Computed values

We ran PBE+D3 on In2SeS (space group P-6m2, hexagonal) and found that its elastic stiffness coefficient c13 is 14.25 GPa, its elastic stiffness coefficient c33 is 41.92 GPa, its elastic stiffness coefficient c44 is 9.09 GPa and its Hill-averaged Poisson ratio is 0.284. When Ba3Ti2SnO9 (space group Cm, monoclinic) is calculated with DFT-PBE (remark: doubtful), the hole effective mass mh* harmonically averaged over directions is 1.208 m_e. Measurements on WSe2 (monolayer, P63/mmc) find a hole mass of 0.45 m_e (monolayer, temperature dependence of Shubnikov-de Haas oscillation amplitude). When 2H-WSe2 (space group P63/mmc) (+1.5% biaxial strain in the (0001) plane) is calculated with DFT (LDA), the hole effective mass mh* harmonically averaged over directions is 0.751 m_e. When ZrSi3O8 (space group P-4m2) (-1.5% biaxial strain in the (001) plane) is calculated with rigid-ion Morse (force field), the strain energy is 2.626 meV/atom and the half-trace of the in-plane stress tensor (compression negative) is -1.391 GPa. We ran DFT (r2SCAN) on CaCo2Si4O12 (space group C2) and found that its average first-shell bond length around the Co site is 2.009 Å. When PbSi3C3Sn (space group P3m1, trigonal) (+1.6% (0001) biaxial strain, out-of-plane dimension fixed) is calculated with rev-vdW-DF2, the computed energy band gap is 0.0 eV. When Hf2ZrTiO8 (space group P2/m, monoclinic) (ε_[001] = +1%, uniaxial) is calculated with SevenNet-0+D3(BJ) (machine-learned potential), the mean atomic volume is 12 Å^3/atom. We ran DFT (LDA) on VTiSi2 (space group Pmmm, orthorhombic) and found that its crystal density is 4.923 g/cm³, its mean nearest-neighbour distance is 2.519 Å, its length of lattice vector a is 3.379 Å, its b is 3.738 Å, its c is 4.138 Å and its mean distance between the vanadium site and the 12 closest atoms is 2.660 Å. We ran DFT (r2SCAN) on Li2AgIn (space group F-43m, cubic) and found that its bulk modulus is 49 GPa. We ran DFT (LDA) on WMo7 (space group P2/m, monoclinic) (+2.4% (100) biaxial strain, out-of-plane dimension fixed) and found that its mean nearest-neighbour distance is 2.705 Å, its minimum first-shell distance around W is 2.705 Å and its distance from W to its farthest first-shell neighbor is 2.766 Å. When CdZnS2 (space group P-4m2, tetragonal) (in the unit cell of CdZnSe2) is calculated with DFT (r2SCAN), the Hill shear modulus is 24.17 GPa, the Young's modulus (Voigt–Reuss–Hill average) is 58.91 GPa, the elastic stiffness coefficient c11 is 70.59 GPa, the elastic stiffness coefficient c12 is 8.66 GPa and the elastic stiffness coefficient c13 is 24.00 GPa. When Tl5RbCl5Br (space group Pmmm, orthorhombic) ((001) in-plane biaxial strain of -2.4%) is calculated with GLLB-SC, the electron band mass is 0.42 m_e. We ran Stillinger-Weber (force field) on Hg4SSe3 (space group P3m1, trigonal) and found that its bulk modulus is 55 GPa. We ran TPSS on MgGeSi2N4 (space group I-4, tetragonal) (P = 8 GPa) and found that its computed energy band gap is 0.0 eV. We ran DFT-PBEsol on KLaTi2O6 (space group P4/mmm, tetragonal) ((001) in-plane biaxial strain of +2.4%) and found that its average ε∞ is 6.523 and its directionally averaged long-wavelength refractive index is 2.554. We ran r2SCAN+rVV10 on AgSbNb2O7 (space group I-4m2, tetragonal) (P = 2.5 GPa) and found that its mean atomic volume is 14 Å^3/atom. When HfNb3N4 (space group Imm2, orthorhombic) ((100) in-plane biaxial strain of +3%) is calculated with DFT (r2SCAN), the length of lattice vector a is 2.953 Å, the b is 11.43 Å, the c is 5.368 Å, the crystal density is 9.410 g/cm³, the mean nearest-neighbour distance is 2.232 Å and the minimum first-shell distance around Hf is 2.264 Å. When YLuO3 (space group R32, rhombohedral) is calculated with r2SCANh, the computed smallest direct gap is 5.736 eV. When LiAgTaNbO6 (space group R3, rhombohedral) (ε_[1-100] = -1%, uniaxial) is calculated with DFT-PBEsol (remark: doubtful), the hole effective mass mh* harmonically averaged over directions is 1.826 m_e. We ran PET-OMAD-S+D3(BJ) (machine-learned potential) on HfSnS4 (space group P3m1, trigonal) (shear strain of +1.5% between the [1-100] and [11-20] directions) and found that its strain energy is 0.768 meV/atom and its shearing stress (τ) is 0.781 GPa. When a sheet of BiSbSe3 is calculated with DFT-PBEsol, the EA is 5.0 eV. When HfZrN2 (space group P-3m1, trigonal) (ordered, space group P-3m1, 25% unlike pairs) is calculated with PET-OMat-S (machine-learned potential), the relative energy vs. P3m1 ordering is 0.851 meV/atom. When CsRbGe2Cl6 (space group Pm, monoclinic) (ε_[100] = +1.6%, uniaxial) is calculated with DFT-PBEsol, the mean atomic volume is 31 Å^3/atom. We ran DFT (LDA) on YAl4BN6 (space group P3m1) (remark: doubtful) and found that its hole effective mass mh* harmonically averaged over directions is 1.047 m_e.